Simulation summary

Task: estimate the DFT-PBEsol result for InSbO3 [R3m].
Answer: lattice constant a 5.942 Å, lattice constant c 7.700 Å, density 6.020 g/cm³, mean distance to the nearest neighbour 2.026 Å and shortest distance between two atoms 2.009 Å

Task: estimate the DFT-PBEsol result for cerium substituting for yttrium (Ce_Y) in rock-salt YN (1 in 16).
Answer: lattice constant a 4.862 Å, mean distance from the doped site to its 6 nearest neighbours 2.411 Å and change in volume per atom 0.349 %

Q: What does DFT-r2SCAN give for Y3PdZn3Ge2 [P-62m]?
A: The lattice constant a is 6.941 Å, the lattice constant c is 4.220 Å, the density is 6.738 g/cm³, the mean distance to the nearest neighbour is 2.749 Å and the shortest distance between two atoms is 2.668 Å.

Task: estimate the DFT-r2SCAN result for ZrCuAl2 [C2/m].
Answer: lattice constant a 9.149 Å, lattice constant b 5.285 Å and lattice constant c 8.513 Å

Q: What does DFT-r2SCAN give for CaMgY2 [P4mm]?
A: The lattice constant a is 3.657 Å and the lattice constant c is 9.751 Å.

Q: What does DFT-HSE06 give for Pb2SnSeTe2 [P3m1]?
A: The lattice constant a is 4.487 Å, the lattice constant c is 11.01 Å, the density is 7.505 g/cm³, the mean distance to the nearest neighbour is 3.131 Å and the shortest distance between two atoms is 3.076 Å.

Task: estimate the DFT-r2SCAN result for Co7Al [Fm-3m].
Answer: lattice constant a 7.086 Å

Q: What does DFT-r2SCAN give for arsenic substituting for silicon (As_Si) in CaZn2Si2 [I4/mmm] (1 in 10)?
A: The lattice constant a is 4.206 Å, the lattice constant c is 10.25 Å, the mean distance from the doped site to its 5 nearest neighbours is 2.606 Å and the change in volume per atom is 1.430 %.

Task: estimate the DFT-r2SCAN result for Fe substituting for Ni in hcp Ni [P63/mmc] (1 in 36).
Answer: lattice constant a 2.447 Å, lattice constant c 4.067 Å, mean distance from the doped site to its 12 nearest neighbours 2.461 Å and change in volume per atom 0.220 %

Task: estimate the DFT-r2SCAN result for Ni substituting for Zn (14-fold site) in Pd4Zn2GaSn [P4/mmm] (1 in 8).
Answer: lattice constant a 4.246 Å, lattice constant c 6.639 Å, mean distance from the doped site to its 14 nearest neighbours 2.907 Å and change in volume per atom -0.605 %

Q: What does DFT-r2SCAN give for tellurium substituting for oxygen (Te_O) in zinc-blende ZnO (1 in 16)?
A: The lattice constant a is 4.639 Å, the mean distance from the doped site to its 4 nearest neighbours is 2.486 Å and the change in volume per atom is 5.775 %.

Q: What does DFT-r2SCAN give for lutetium substituting for bismuth (Lu_Bi) in Bi2O2Te [I4/mmm] (1 in 10)?
A: The lattice constant a is 3.976 Å, the lattice constant c is 12.74 Å, the mean distance from the doped site to its 4 nearest neighbours is 2.227 Å and the change in volume per atom is -1.064 %.

Q: What does DFT-r2SCAN give for Ca4AuGa3 [Pmm2]?
A: The lattice constant a is 4.173 Å, the lattice constant b is 4.394 Å and the lattice constant c is 11.29 Å.

Task: estimate the DFT-r2SCAN result for silicon substituting for sulfur (Si_S) in zinc-blende ZnS [F-43m] (1 in 16).
Answer: lattice constant a 5.408 Å, mean distance from the doped site to its 4 nearest neighbours 2.400 Å and change in volume per atom 1.056 %

Task: estimate the DFT-r2SCAN result for cadmium substituting for indium (Cd_In) in CsCl-type RhIn (1 in 16).
Answer: lattice constant a 3.203 Å, mean distance from the doped site to its 8 nearest neighbours 2.807 Å and change in volume per atom -0.150 %

Task: estimate the DFT-r2SCAN result for silicon substituting for aluminum (Si_Al) in β-Mn-type Mo3Al2C (1 in 8).
Answer: lattice constant a 6.841 Å, mean distance from the doped site to its 12 nearest neighbours 2.703 Å and change in volume per atom -0.536 %

Q: What does DFT-r2SCAN give for Zr6RhSb2 [P31m]?
A: The lattice constant a is 7.874 Å and the lattice constant c is 3.649 Å.

Q: What does DFT-r2SCAN give for gold substituting for silver (Au_Ag) (next to 12 Ag) in ZrAg5 [C2/m] (1 in 30)?
A: The lattice constant a is 9.777 Å, the lattice constant b is 2.929 Å, the lattice constant c is 8.371 Å, the mean distance from the doped site to its 12 nearest neighbours is 2.920 Å and the change in volume per atom is 0.027 %.

Task: estimate the r2SCAN+D3(BJ) result for BiInSb6Te12 [P1].
Answer: lattice constant a 4.294 Å, lattice constant b 7.421 Å and lattice constant c 20.68 Å

Q: What does DFT-PBEsol give for NdPd3S4 [Pm-3n]?
A: The lattice constant a is 6.621 Å.
As measured, NdPd3S4 (Pm-3n) has a = 6.686 Å (powder).

Q: What does DFT-r2SCAN give for GaAl6P3As4 [Imm2]?
A: The lattice constant a is 3.953 Å, the lattice constant b is 3.953 Å and the lattice constant c is 39.09 Å.

Task: estimate the DFT-r2SCAN result for S substituting for P in Ga4PAs3 [P-4m2] (1 in 4).
Answer: lattice constant a 3.997 Å, lattice constant c 11.17 Å, mean distance from the doped site to its 4 nearest neighbours 2.464 Å and change in volume per atom 0.980 %

Task: estimate the DFT-HSE06 result for iron substituting for manganese (Fe_Mn) in orthorhombic CsMnO4 (1 in 4).
Answer: lattice constant a 10.11 Å, lattice constant b 5.966 Å, lattice constant c 8.114 Å, mean distance from the doped site to its 4 nearest neighbours 1.594 Å and change in volume per atom 0.006 %

Q: What does DFT-r2SCAN give for tin substituting for hafnium (Sn_Hf) in monoclinic HfO2 (1 in 8)?
A: The lattice constant a is 5.118 Å, the lattice constant b is 5.157 Å, the lattice constant c is 5.323 Å, the mean distance from the doped site to its 7 nearest neighbours is 2.151 Å and the change in volume per atom is 0.290 %.

Task: estimate the DFT-r2SCAN result for tellurium substituting for bromine (Te_Br) in zinc-blende LiBr (1 in 27).
Answer: lattice constant a 5.871 Å, mean distance from the doped site to its 4 nearest neighbours 2.762 Å and change in volume per atom 1.234 %

Q: What does DFT-HSE06 give for a two-dimensional (2D) nanosheet of Bi2SSe2?
A: The lattice constant a is 4.105 Å and the height between the outermost atoms is 6.833 Å.

Q: What does DFT-HSE06 give for CrVMoO7 [P-1]?
A: The lattice constant a is 5.524 Å, the lattice constant b is 6.613 Å and the lattice constant c is 7.847 Å.
As measured, it has a = 5.531, b = 6.585, c = 7.864 Å (high-resolution X-ray powder diffraction, on the paper's own axes).

Q: What does r2SCAN+D3(BJ) give for arsenic substituting for selenium (As_Se) in Zr3Se2Te4 [P-3m1] (1 in 8)?
A: The lattice constant a is 3.908 Å, the lattice constant c is 19.41 Å, the mean distance from the doped site to its 3 nearest neighbours is 2.668 Å and the change in volume per atom is -1.550 %.

Q: What does DFT-r2SCAN give for Cd substituting for Ga (site 1 of 3) in Sc2In3Ga3N8 [P3m1] (1 in 12)?
A: The lattice constant a is 3.414 Å, the lattice constant c is 21.93 Å, the mean distance from the doped site to its 4 nearest neighbours is 2.225 Å and the change in volume per atom is 1.008 %.

Task: estimate the DFT-r2SCAN result for palladium substituting for tin (Pd_Sn) in SrSnO3 [Imma] (1 in 6).
Answer: lattice constant a 5.685 Å, lattice constant b 8.015 Å, lattice constant c 5.749 Å, mean distance from the doped site to its 6 nearest neighbours 2.024 Å and change in volume per atom -1.245 %

Task: estimate the DFT-r2SCAN result for MgNi2As [Cmcm].
Answer: lattice constant a 3.500 Å, lattice constant b 9.585 Å, lattice constant c 6.582 Å, density 6.515 g/cm³, mean distance to the nearest neighbour 2.407 Å and shortest distance between two atoms 2.318 Å

Q: What does DFT-HSE06 give for germanium substituting for nitrogen (Ge_N) (6-fold site) in wurtsalt ZnZrN2 (1 in 18)?
A: The lattice constant a is 3.320 Å, the lattice constant c is 5.294 Å, the mean distance from the doped site to its 6 nearest neighbours is 2.536 Å and the change in volume per atom is 3.163 %.